1. Li3ScB2O6 (P21/c, #14): DD-RSH-CAM computed widest gap in the density of states around EF 9.380 eV, computed occupied-unoccupied gap 9.380 eV
2. NiCr2TiO6 (R3, #146), neutral V(O) defect (site 2 of 2), supercell of 40 atoms: HSE (remark: doubtful: the run may have ended in a false, metastable or unconverged electronic or spin state) computed widest gap in the density of states around EF 1.172 eV, computed occupied-unoccupied gap 0.816 eV, total magnetic moment per cell 18 μ_B, largest local spin magnetic moment μ_spin 3.053 μ_B
3. ordered AlP0.125As0.625Sb0.25 (Pm, #6): LAK computed widest gap in the density of states around EF 1.459 eV, computed occupied-unoccupied gap 1.459 eV
4. cadmium germanium nitride (I-42d, #122), Ag(Cd) defect, with 25% silver: HSE computed widest gap in the density of states around EF 1.271 eV, computed occupied-unoccupied gap 0.000 eV
5. hafnium(IV) oxide (Pbcn, #60): r²SCAN computed widest gap in the density of states around EF 5.293 eV, computed occupied-unoccupied gap 5.293 eV [measured: HfO2 (monoclinic, P21/c): band gap 5.7 eV]
6. Ge3PO4F3 (P1, #1), S(O) defect (site 3 of 4), with 25% sulfur: HSE computed widest gap in the density of states around EF 4.323 eV, computed occupied-unoccupied gap 4.323 eV
7. InGa7P2As6 (Cmm2): LDA computed widest gap in the density of states around EF 0.334 eV, computed occupied-unoccupied gap 0.334 eV
8. GeAs2Te4 (R-3m, #166), Re(Te) defect (3-fold site), 1 out of 16: rVV10 computed widest gap in the density of states around EF 0.304 eV, computed occupied-unoccupied gap 0.000 eV
9. half-Heusler ZrPdGe, Sc(Zr) defect, 1 out of 8: WC computed widest gap in the density of states around EF 0.637 eV, computed occupied-unoccupied gap 0.000 eV
10. BeHg2Te3 (P1, #1), Al(Hg) defect (site 2 of 4), 1 out of 8: HSE computed widest gap in the density of states around EF 0.818 eV, computed occupied-unoccupied gap 0.000 eV
11. AgHg2BS4 (Pmn21, #31): r²SCAN computed widest gap in the density of states around EF 0.986 eV, computed occupied-unoccupied gap 0.986 eV
12. BaAgBiTe3 (P21/m), Se substituting for Te (6-fold site), 4.17% Se: HSE computed widest gap in the density of states around EF 1.349 eV, computed occupied-unoccupied gap 1.349 eV
13. Na2NiO2 (Cmc21), neutral O vacancy (6-fold site), 30-atom cell: BLYP computed widest gap in the density of states around EF 0.748 eV, computed occupied-unoccupied gap 0.748 eV
14. rock salt yttrium(III) nitride (Fm-3m, #225), Sr(Y) defect, 1 out of 27: HSE (remark: doubtful: the k-mesh, or the interpolation on it, may be too coarse) computed widest gap in the density of states around EF 1.136 eV [measured: undoped YN (Fm-3m): band gap 1.5 eV]
15. H4MnPO5F (P-1, #2): HSE06+SOC computed widest gap in the density of states around EF 5.104 eV, computed occupied-unoccupied gap 5.104 eV, largest local spin magnetic moment μ_spin 4.626 μ_B, maximum on-site orbital magnetic moment (absolute value) 0.000 μ_B
16. In7Te10 (R32, #155): HSE computed widest gap in the density of states around EF 1.768 eV, computed occupied-unoccupied gap 1.768 eV
17. MgVO3 (Cmcm): HSE computed widest gap in the density of states around EF 4.063 eV, computed occupied-unoccupied gap 4.063 eV, largest local spin magnetic moment μ_spin 0.784 μ_B
18. K2MoO3S (C2/m, #12), neutral V(O) defect (2-fold site), supercell of 28 atoms: HISS computed widest gap in the density of states around EF 2.925 eV, computed occupied-unoccupied gap 2.925 eV
19. BaFe2P2O8 (R-3, #148), Sn(P) defect, with 12.5% tin: r2SCAN+rVV10 computed widest gap in the density of states around EF 0.823 eV [measured: undoped BaFe2P2O8 (R-3): optical gap 1.5 eV (optical spectroscopy)]
20. InAl2N2P (Cm, #8), O(N) defect (site 3 of 4), 1 out of 12: HSE computed widest gap in the density of states around EF 0.686 eV, computed occupied-unoccupied gap 0.000 eV
21. scandium(III) fluoride (Pm-3m, #221), Br(F) defect, 1 out of 24: HSE computed widest gap in the density of states around EF 5.898 eV, computed occupied-unoccupied gap 5.898 eV
22. ordered Mg0.25Hg0.125Zn0.625S (P3m1, #156), Br(S) defect (site 3 of 8), 1 out of 24: r2SCAN+D3(BJ) computed widest gap in the density of states around EF 1.148 eV, computed occupied-unoccupied gap 0.000 eV
23. MgZn2WO6 (R3), neutral H interstitial, 40-atom cell: GGA-PBEsol (remark: doubtful: the moment doesn't fit the electron count, so bands are partly filled on this k-mesh) computed widest gap in the density of states around EF 2.564 eV, computed occupied-unoccupied gap 0.000 eV
24. RuAgF6 (P-31c, #163), Fe(Ru) defect, 1 out of 6: HISS (remark: doubtful) computed widest gap in the density of states around EF 0.965 eV
25. CaTlTeI, Se(I) defect in a sheet, 1 out of 9: HSE computed widest gap in the density of states around EF 1.998 eV, computed occupied-unoccupied gap 0.879 eV, total magnetic moment per cell 1 μ_B, largest local spin magnetic moment μ_spin 0.593 μ_B
26. RbCaH3 (Pm-3m), Sr substituting for Ca, 1 in 8: vdW-DF3-opt1 computed widest gap in the density of states around EF 3.014 eV, computed occupied-unoccupied gap 3.014 eV
27. ordered In0.25Ga0.25Al0.5N (P-42c, #112), Ge(In) defect, 1 out of 4: PBEsol+D3(BJ) computed widest gap in the density of states around EF 1.983 eV, computed occupied-unoccupied gap 0.000 eV
28. ordered In0.5Ga0.5Te (P3m1, #156): GGA-PBEsol computed widest gap in the density of states around EF 0.256 eV, computed occupied-unoccupied gap 0.256 eV
29. Bi5SbS4Te5 (Cm, #8): optB86b-vdW computed widest gap in the density of states around EF 0.696 eV, computed occupied-unoccupied gap 0.696 eV
30. Sr3SeTe2 (C2/m, #12): HSE computed widest gap in the density of states around EF 2.538 eV, computed occupied-unoccupied gap 2.538 eV
31. Cs2CaCd2S4 (C2/m, #12), neutral Cu(i) defect, supercell of 36 atoms: LDA computed widest gap in the density of states around EF 1.189 eV, computed occupied-unoccupied gap 0.000 eV
32. CuZn2GaTe4 (I-42m, #121), Se(Te) defect, 1 out of 20: HSE computed widest gap in the density of states around EF 1.709 eV, computed occupied-unoccupied gap 1.709 eV